Ba2InIrO6 (P-3m1): calculated and measured properties

Volume. Calculations give 14.48 Å³/atom with r²SCAN. Experiment gives 14.56 Å³/atom (diffraction).